DFT results

With PBE+D3(BJ), we obtain for SbGaNAs in R3m, no. 160 a formation energy of 0.18 eV per atom.

With PBEsol, we obtain for ordered Ge0.5Sn0.5O2 in F-43m, no. 216 (remark: doubtful) a mean distance to the nearest neighbour of 1.768 Å.

Calculations on a two-dimensional (2D) nanosheet of ordered Hf0.5Zr0.5O2 (uniaxial strain of +2% in the sheet plane, transverse to the shortest primitive vector) with PBEsol yield an electron affinity of 3.42 eV.

Calculations on CdCl2-type NiCl2 with vdW-DF-C09 yield a volume of 18.3 Å³ per atom. Experimentally, it has a volume of 20.31 Å³/atom (diffraction).

Calculations on InNbC2 in P63mc (-1.5% biaxial strain in the (0001) plane) with PBEsol yield a mean electron effective mass of 0.43 electron masses.

Calculations on Ba2ScNbO6 (barium scandium niobium oxide) in P4/mmm, no. 123 with PET-OMat-S (machine-learned potential) yield an elastic constant C44 of 84.47 GPa.

With PET-OMAD-S (machine-learned potential), we obtain for Ti2MoAlC2 (titanium molybdenum aluminum carbide) in P6_3mc, no. 186 (P = 2.5 GPa) a volume of 12.0 Å³ per atom.

With r2SCAN, we obtain for WMoO6 in P21 (-3% biaxial strain in the (001) plane) (remark: doubtful) a hole mass (harmonic mean over directions) of 1.605 m_e.

Calculations on InGa2N3 in P3m1 with PBEsol yield a volume of 12.7 Å³ per atom.

With MACE-MPA-0+D3(BJ) (machine-learned potential), we obtain for CaK2C2O6 in R-3m, no. 166 (+4.5% uniaxial deformation along [1-100]) a volume of 14.2 Å³ per atom. Experiment gives unstrained CaK2C2O6 (R-3m) a volume of 13.80 Å³/atom (diffraction).

Calculations on AlN (aluminum nitride) ((10-10) biaxial strain, ε = +1%) with MS2 yield a mean electron effective mass of 0.28 electron masses.

With PBE, we obtain for ordered Ga0.5Al0.5As in C222, no. 21 a formation energy of -0.42 eV per atom.